DFT results

According to PET-OMat-S (machine-learned potential), MnCo2Ge [Fm-3m] (-1.5% biaxial strain in the (001) plane) (remark: without LO-TO splitting) has a highest optical phonon frequency at Γ of 272 cm⁻¹.

At the vdW-DF2 level, tetragonal InGaB2N4 [I-42m] shows a calculated lowest direct bandgap of 1.589 eV.

According to HSE06, tetragonal CsNaMg2As2 [P4mm] has a calculated electronic band gap of 1.41 eV.

At the PBEsol+SOC level, orthorhombic Mn5Fe [Cmmm] (remark: doubtful: the run may have ended in a false, metastable or unconverged electronic or spin state) shows a density of states within about 0.2 eV of the Fermi energy of 1.592 states/eV per atom and a largest on-site spin moment of 0.150 μB.

According to r2SCAN, tetragonal CsRbLi2Te2 [P4mm] (same cell size and shape as CsRbLi2Se2) has a calculated lowest direct bandgap of 2.518 eV.

According to MS2, cubic MgCd3S4 [P-43m] (-2.4% (001) biaxial strain) has a V/N of 24.3 Å³ per atom.

At the r2SCAN level, Sr2ScNbO6 [R-3] shows a static ε_r of 50.2.

According to PBEsol, Ti3Co [P63/mmc] (on the lattice of Ti3Ga) has a softest optical mode frequency at q = 0 (negative if unstable) of -153.5 cm⁻¹.

According to r2SCAN, rhombohedral ReB2 [R-3m] has a V/N of 8.9 Å³ per atom. Experiment gives ReB2 (P63/mmc) a volume of 9.08 Å³/atom (diffraction).

At the r2SCAN level, tetragonal Y4Ga2N [I4/mmm] shows a ΔH_f of -0.97 eV per atom.

At the LDA level, triclinic BeAl2Te3Se [P1] (-1.5% [100] uniaxial strain) shows a calculated lowest direct bandgap of 1.446 eV.

According to PBEsol, monoclinic Hf2SnBiSb2 [Cm] has a density of states within about 0.4 eV of the Fermi energy of 0.381 states/eV per atom, a G_VRH of 45.49 GPa, a VRH Young's modulus of 117.3 GPa, a highest Γ-point phonon frequency of the simulation cell of 206.3 cm⁻¹, a mixing enthalpy with respect to P-4m2 Hf2SnSb3 and P-4m2 Hf2SnBi3 of 16.13 meV atom⁻¹ and a Voigt-Reuss-Hill Poisson ratio ν_VRH of 0.290.